Calculated properties

Calculations on bromine incorporated on the selenium sublattice in hexagonal MoSeTe (space group P-6m2) (1 in 8) with revPBE (remark: doubtful: it includes the strain energy of another functional's geometry) yield a substitution energy of 1.24 eV.
With DFT (PBE), we obtain for carbon incorporated on the nitrogen sublattice (site 3 of 4) in monoclinic Sc2YN3 (space group C2/m) (1 in 12) a substitution energy of 3.65 eV.
Calculations on a 2D sheet of orthorhombic Ge2NBr (space group Pmn21) (2 layers) with rVV10 yield a mean distance to the nearest neighbour of 2.200 Å, a height between the outermost atoms of 18.82 Å and a mean spacing of the layers of 10.71 Å.
With DFT (PBEsol), we obtain for alpha-MoSi2 (space group I4/mmm) a formation energy of -0.61 eV per atom. Experiment gives it a formation enthalpy of -132 kJ/mol, or -0.455 eV/atom (298 K, Knudsen effusion).
Calculations on the layered hexagonal AlN (10-10) surface (8.6 Å film) with HSE06@PBE yield a calculated smallest direct gap of 2.882 eV. In experiments on AlN (F-43m), the smallest direct gap is 5.93 eV (film, spectroscopic ellipsometry).
Calculations on MnN2O6 (space group Pa-3) with DFT (PBE) yield a largest spin moment on one atom of 4.413 μB.
Calculations on the cubic Ga2Au (1 1 1) surface (space group Fm-3m) (7.0 Å film) with DFT (PBE) yield a work function of 4.19 eV.
Calculations on a neutral missing silicon atom (site 2 of 2) in orthorhombic PtIrHf2Si2 (space group Pmc21) (24-atom cell, from the pure elements) with PET-MAD-S 1.6 (machine-learned potential) yield a formation energy of 2.59 eV.